Simulation summary

Formula, Space group, System, Functional, Remark, Result, experiment
zircon-type ScVO4, I41/amd, "Ca substituting for V, 1 in 8", HSE03, doubtful: the cell isn't fully relaxed, computed maximum bandgap in the neighbourhood of the Fermi energy 2.083 eV; computed energy gap between occupied and unoccupied states 2.083 eV; net magnetic moment of the simulation cell (spin only) 3 μB; maximum local spin moment 0.855 μB, "undoped ScVO4 (I41/amd): optical gap = 3.49 eV (77 K, lowest band of the luminescence excitation spectrum)"
Zr4RhGe, I422, "Sn substituting for Ge, 1 in 4", r2SCAN+SOC, -, DOS within ~0.4 eV of E_F 0.953 states/eV per atom, -
K₂TeBr₄, "I4/mmm, tetragonal", -, DFT (PBEsol), -, mean electronic dielectric constant ε_∞ 3.697; orientationally averaged refractive index in the long-wavelength limit 1.923, -
Ca₄AuAg₂, "R3̄m, rhombohedral", "Cu_Ag defect, 1-in-8 replacement", DFT (r2SCAN), -, substitutional energy 0.6 eV, -
BaInP (100) surface, "Pnma, orthorhombic", 15.2 Å thin film, hybrid DFT (HSE06), -, DOS within ~0.2 eV of E_F 0.310 states/eV per atom, -
aluminum oxide (101̄0) surface, "P6₃/mmc, hexagonal", 10.5 Å thin film, DFT (PBEsol), -, EA 3.6 eV, Al2O3 (amorphous): electron affinity = 3 eV
rock-salt ScP, Fm-3m, -, DFT-LDA, -, DOS within ~0.4 eV of E_F 0.148 states/eV per atom, -
Hf₃Zr₃AuSb₂ (101̄0) surface, "P6̄2m, hexagonal", 6.7 Å thin film, DFT (r2SCAN), -, computed energy gap 0.0 eV, -
Sc₂NiGa, -, "thin (110)-oriented layer, ca. 9 Å thick, in the ordered crystal's own setting, outermost Ni sites occupied by Cu", hybrid DFT (HSE06), -, computed energy gap 0.0 eV, -
SrMgAl₃, "I4̄m2, tetragonal", "neutral Mgᵢ defect, 45-atom supercell", DFT (r2SCAN), -, largest displacement of a host atom 0.876 angstrom, -
HfZrS₄, -, "neutral Vac_S defect (next to 1 Hf and 2 Zr) in a sheet, pure-element reservoirs, 24-atom supercell", hybrid DFT (HSE06), doubtful: it includes the strain energy of another functional's geometry, defect formation energy 3.7 eV, -
Pb5Sn2Se2Te5, Cm, "Na substituting for Pb (site 5 of 5), 1 in 15", DFT (PBEsol), -, computed maximum bandgap in the neighbourhood of the Fermi energy 0.385 eV; computed energy gap between occupied and unoccupied states 0.000 eV, -
YSc₂Pd₄Zn (112̄0) surface, "R3̄m, rhombohedral", 4.6 Å thin film, HISS, -, work function 3.4 eV, -
In₃Se₂S₂ (010) surface, "C2/m, monoclinic", 3.9 Å thin film, DFT (PBEsol), -, computed energy gap 0.0 eV, -
PdNi5, P-3m1, "(10-10) surface, 11.0 Å film", hybrid DFT (HSE06), -, net magnetic moment μ 0.8 Bohr magnetons per atom, -
BaCa (100) surface, "P4/nmm, tetragonal", 7.0 Å thin film, DFT (r2SCAN), -, work function 2.5 eV, -